PBEsol predicts that RbAlSi in P63/mmc (remark: without LO-TO splitting) has a highest-frequency Γ mode without LO–TO splitting of 438 1/cm.
DD-r²SCANH predicts that WN$_{2}$ in #227 (+2.4% (001) biaxial strain) has a calculated VBM–CBM gap of 1.16 eV.
r²SCAN+SOC predicts that ordered Ag$_{2}$TiSe$_{0.5}$S$_{0.5}$Te$_{2}$ in #8 (remark: doubtful: the gap is so narrow that the bands may be inverted) has a hole conductivity effective mass (directional harmonic mean) of 0.467 m_e.
PBEsol+DMFT predicts that YRhIn$_{2}$ in #63 (+0.8% (100) biaxial strain) has a maximum long-time d-shell magnetic moment in the paramagnetic phase of 0.000 μ_B, a largest instantaneous d-shell magnetic moment of 1.148 μ_B and a quasiparticle mass enhancement of 1.025.
PBEsol gives HfTa$_{3}$Nb$_{4}$ in #123 an E$_{form}$ of 0.04 eV per atom.
PBEsol gives LaCo2B2 in I4/mmm (at 6 GPa) an e-ph resistivity at 300 K (I ∥ ab) of 22.75 micro-ohm cm, a c-axis resistivity due to electron-phonon scattering at 300 K of 12.62 micro-ohm cm, an e-ph coupling constant of 0.314 and an electron mean free path λ (300 K) of 7.960 nm. Experimentally, LaCo2B2 (I4/mmm) at ambient pressure has a resistivity of 70 μΩ cm (polycrystal, 300 K, DC four-probe).
r2SCAN gives monoclinic HfO$_{2}$ (+1.12% [001]/[010] shear strain) (remark: without LO-TO splitting) a highest-frequency Γ mode without LO–TO splitting of 771 1/cm. Measurements on unstrained HfO2 (monoclinic, P21/c) find a highest zone-centre phonon of 774 cm⁻¹ (highest Raman-active mode, Raman spectroscopy).
r2SCAN gives ordered AlSi$_{0.25}$Ge$_{0.75}$P in #8 (remark: doubtful) an average electron effective mass of 0.28 m_e.
r2SCAN gives In$_{3}$Ga$_{2}$Al$_{2}$Sb$_{7}$ in #160 an E$_{form}$ of -0.22 eV per atom.
r²SCAN+D3(BJ) predicts that CuInTe$_{2}$ in #160 has a V/N of 29.7 Å3/atom. When CuInTe2 (I-42d) is measured, the volume is 29.33 Å³/atom (diffraction).
r2SCAN gives ZrZnGa in #12 (constrained to the ZrAuGa lattice) a nearest-neighbor distance averaged over all atoms of 2.669 Å and a mean Zn-site bond distance (CN = 10) of 2.876 Å.
BEEF-vdW predicts that InB$_{3}$N$_{3}$As in #160 has a V/N of 10.5 Å3/atom.
PBEsol predicts that WMo2Al in Ama2 (remark: without LO-TO splitting) has a highest-frequency Γ mode without LO–TO splitting of 357 1/cm.
r2SCAN predicts that ordered Hf$_{0.75}$Zr$_{0.25}$GeSb in #107 (at 1 GPa) has a relative change in volume ΔV/V$_{0}$ of -0.924 %.
PET-OMat-S+D3(BJ) (machine-learned potential) predicts that ordered Cd$_{0.25}$Hg$_{0.75}$S$_{0.75}$Te$_{0.25}$ in #31 has a V/N of 27.9 Å3/atom.
MACE-MPA-0+D3(BJ) (machine-learned potential) predicts that ordered ScSi$_{0.5}$Ge$_{0.5}$S$_{3}$ in #146 has a C$_{44}$ of 12.37 GPa and a Poisson's ratio (Voigt–Reuss–Hill average) of 0.247.
HSE06 predicts that ordered In$_{0.5}$Ga$_{0.25}$Al$_{0.25}$P in #6 (-1% uniaxial deformation along [010]) has a calculated direct band gap of 1.768 eV, an E$_{strain}$ of 0.818 meV/atom and a σ (uniaxial, tension positive) of -1.144 GPa.
SOGGA predicts that TaPtAl in #107 has a density of electronic states g(E) within roughly 0.2 eV on either side of the Fermi level of 0.310 states/eV per atom, an average electron speed at the Fermi level of 4.222 10⁵ m/s, a direction-averaged Drude plasma frequency of 3.546 eV, an intraband plasma frequency ω$_{p}$ (E ∥ ab) of 3.572 eV, an unscreened plasma frequency along c of 3.492 eV and a ρ$_{0λ}$ averaged over transport directions of 20.67 10⁻¹⁶ Ω m².
PBEsol gives La3LuSe4F4 in Imm2 an E$_{form}$ of -2.86 eV per atom.
TPSS predicts that MnP-type NiSi in #62 (remark: doubtful) has a density of electronic states g(E) within roughly 0.2 eV on either side of the Fermi level of 0.245 states/eV per atom.
WC gives CsAlSi in #187 a G$_{VRH}$ of 21.22 GPa, a VRH Young's modulus of 52.24 GPa, a C$_{11}$ of 91.82 GPa, a C$_{12}$ of 31.09 GPa, a C$_{13}$ of 4.64 GPa and a C$_{33}$ of 49.90 GPa.
PET-MAD-S 1.6 (machine-learned potential) gives Ga$_{6}$Si$_{5}$ in #167 a V/N of 18.9 Å3/atom.
PET-OMat-S (machine-learned potential) predicts that Ti6HfNb2In3 in Cmmm has a V/N of 18.9 Å3/atom.
WC gives argutite (GeO$_{2}$) (+2% [110] uniaxial strain, lateral dimensions fixed) a calculated direct band gap of 1.530 eV. Measurements on unstrained GeO2 (rutile, P42/mnm) find a band gap of 4.68 eV.
BEEF-vdW gives AgZr$_{6}$Al in #123 a density of electronic states g(E) within roughly 0.2 eV on either side of the Fermi level of 1.008 states/eV per atom.
LDA gives Cs$_{2}$PdH$_{4}$ in #136 (+3.6% uniaxial deformation along [001]) an E$_{strain}$ of 1.127 meV/atom and a σ (uniaxial, tension positive) of 0.473 GPa.
LDA predicts that HfSSe in #156 (at 4 GPa) has a V/N of 20.3 Å3/atom.
r2SCAN gives ScInNb$_{2}$O$_{8}$ in #3 a V/N of 11.9 Å3/atom.
SCAN+rVV10 gives GeSn$_{2}$Se$_{6}$ in #12 an E$_{form}$ of -0.26 eV per atom.
HISS gives LiHg$_{2}$TlS$_{4}$ in #121 a hole conductivity effective mass (directional harmonic mean) of 0.380 m_e.
HSE06 predicts that W$_{2}$N in #194 (+1.6% (0001) biaxial strain) has a density of electronic states g(E) within roughly 0.2 eV on either side of the Fermi level of 0.451 states/eV per atom, an E$_{strain}$ of 15.62 meV/atom and an avg. in-plane stress (+ = tension) of 12.51 GPa.
r2SCAN gives La5AuS8 in I-4 a minimum optical phonon frequency ω$_{min}$ at the Γ point (imaginary modes negative) of -56.82 1/cm, an ε$_{∞}$ (isotropic average) of 8.099 and a long-wavelength refractive index n$_{∞}$ averaged over polarisation directions of 2.846.